First-principles data

[HSE06] Zn3LiNaTe4 [No. 215]: calculated energy band gap = 2.2 eV
[PW91] CuO [No. 131], Vac_Cu^0 defect, 32-atom supercell, Cu-rich conditions (remark: doubtful: it includes the strain energy of another functional's geometry): E_form = 1.7 eV
[PBE+rVV10L] In [No. 139], (001)-oriented surface, 9.2-Å-thick slab: work function φ = 4.0 eV; vs experimental value: In (I4/mmm): work function = 4.12 eV
[HSEsol] KO3Br [R3m], (11-20) surface, 11.8 Å film: ionization potential = 7.6 eV
[PBEsol] Pd2CaAs2 [No. 139], (100)-oriented surface, 4.3-Å-thick slab: D(E) averaged from about 0.2 eV below to about 0.2 eV above EF = 0.380 states/eV per atom
[PET-MAD-S 1.6 (machine-learned potential)] Al8WTi3 [No. 38], W_Ti^0 defect (site 1 of 3), 36-site supercell, all Δμ = 0 relative to the elemental phases: E_form = 1.3 eV
[PBE] AlGa2P2Sb [No. 119], (100)-oriented surface, 4.1-Å-thick slab: specific surface energy = 0.5 J/m2
[PBE] MnRbBr3 [No. 194], (10-10)-oriented surface, 6.6-Å-thick slab: EA = 3.4 eV
[HSE06] PtZrGe [No. 216], (110)-oriented surface, 4.3-Å-thick slab (remark: doubtful: the step to a band edge, which was taken from another method's bands, may not hold here): calculated direct gap Eg,dir = 0.783 eV
[PBE0@PBE] In2AlP2As [P3m1], (11-20) surface, 4.2 Å film: ionization potential = 6.3 eV
[SevenNet-0 (machine-learned potential)] Cu2SrSb2 [No. 129], (110)-oriented surface, 6.8-Å-thick slab: specific surface energy = 0.5 J/m2
[r2SCAN] ordered Hf0.5Ti0.5TaSi4 [No. 6], Vac_Ta^0 defect (site 1 of 2), periodic cell with 24 atoms: average outward breathing displacement of the defect's nearest neighbours = -0.094 Å, largest displacement magnitude among host-lattice atoms = 0.133 Å